When VIrSi (F-43m) is calculated with LDA (remark: without LO-TO splitting), the highest zone-center phonon frequency is 325 cm-1.

When SnGe2O6 (C222) is calculated with HSE06@PBE, the calculated band gap is 4.37 eV.

We ran PBE on ordered W0.5Mo0.5Si2 (Cmmm) and found that its formation energy is -0.42 eV/atom.

When CdHg2Zn2S5 (Imm2) is calculated with PBE+D3 (remark: doubtful: it includes the strain energy of another functional's geometry), the formation energy is -0.58 eV/atom.

We ran PBEsol on AlB2-type HfB2 (+0.8% [0001] uniaxial strain) and found that its calculated band gap is 0.00 eV. In the lab, unstrained HfB2 (P6/mmm) shows a band gap of 0 eV (a metal, no gap).

When SrMgSe2 (R-3m) is calculated with PBEsol+D3, the mean electron effective mass is 0.17 m_e.

When HfSi3O8 (P2/m) is calculated with PBE, the mean electron effective mass is 0.74 m_e.

When a nanosheet of MoS2 is calculated with PBEsol, the electron affinity is 4.12 eV.

We ran PBE on LiC (Immm) (under biaxial strain of +2% in the (001) plane) and found that its lowest optical phonon at the zone centre (negative if imaginary) is 277.0 cm⁻¹.

When ordered Sc0.6Al0.4N (R-3m) (+4.5% shear deformation between [1-100] and [0001]) is calculated with LDA, the calculated band gap is 0.26 eV.

When YSeH (P-6m2) is calculated with PET-OMAD-S+D3(BJ) (machine-learned potential) (remark: without LO-TO splitting), the highest zone-center phonon frequency is 1149 cm-1.

We ran PET-OMAD-S (machine-learned potential) on CaGaAl2As (P3m1) and found that its volume is 21.3 Å³/atom.

When ordered Sc0.5In0.5N (R-3m) (+2.4% biaxial strain in (0001), no Poisson relaxation) is calculated with PBEsol (remark: without LO-TO splitting), the highest zone-center phonon frequency is 543 cm-1.

We ran PBEsol on rocksalt ScN (under biaxial strain of +2.4% in the (001) plane) and found that its volume is 11.6 Å³/atom. When unstrained ScN (Fm-3m) is measured, the volume is 11.39 Å³/atom (diffraction).

We ran PET-MAD-S 1.6 (machine-learned potential) on Sn2GePb (Pmm2) and found that its bulk modulus is 42 GPa.

We ran PBEsol on a nanosheet of TiSSe (fixed SnSSe cell) and found that its electron affinity is 5.48 eV.